DFT results

1. trigonal BaMg$_{2}$Sb$_{2}$ (#164), +1.6% (0001) biaxial strain: PET-OMAD-S+D3(BJ) (machine-learned potential) volume 30.7 Å³ per atom [experiment: unstrained BaMg2Sb2 (P-3m1): volume 31.92 Å³/atom (diffraction)]
2. tetragonal dimanganese boride (#140): DFT (LDA) volume 8.3 Å³ per atom [experiment: volume 9.29 Å³/atom (diffraction)]
3. low quartz (silica): DFT (LDA) volume 12.3 Å³ per atom [experiment: volume 12.55 Å³/atom (diffraction)]
4. hexagonal gallium nitride, -0.8% (11$\bar{2}$0) biaxial strain: Stillinger-Weber (force field) volume 11.4 Å³ per atom [experiment: unstrained GaN (P63mc): volume 11.52 Å³/atom (diffraction)]